First-principles data

Compound	Symmetry	Case	experiment	Method	Remark	Result
U2PN2	P-3m1	-	ordered moment 1.7 μB (for U, 4 K, neutron diffraction)	HSE06	-	spin polarization near E_F 90.44 %; maximum local spin moment 1.208 μB
La3Pt2NiZnSn2	Amm2	(010) surface, 12.9 Å film	-	PBEsol	-	calculated band gap E_g 0.00 eV
intermetallic Ir4Ni	R-3m, no. 166	Cu atom occupying a Ni lattice site, 1 in 7	-	r2SCAN	-	lattice parameter a 2.700 Å; unit-cell parameter c 32.32 Å; average distance from the dopant site to its 12 nearest neighbors 2.651 Å; volumetric strain based on volume per atom 0.210 %
MgLaAgSi2	I-4m2	-	-	PET-OMAD-S (machine-learned potential)	without LO-TO splitting	top zone-centre optical mode 416 cm^-1
YNp3Sb4	Pm-3m	-	-	HSE06	-	net magnetic moment μ 1.50 μB per atom
ThCu2P2	P-3m1	(11-20) surface, 5.9 Å film	-	PBEsol	-	EA 3.67 eV
Y4CNS2	P-3m1, no. 164	neutral C-on-S antisite defect, 32-atom cell, from the pure elements	-	PET-OMAD-S (machine-learned potential)	-	energy of formation 5.19 eV
Sb4Te3	R-3m	P substituting for Sb (site 2 of 4), 1 in 32	-	LDA	-	calculated ε(lowest unoccupied) − ε(highest occupied) 0.000 eV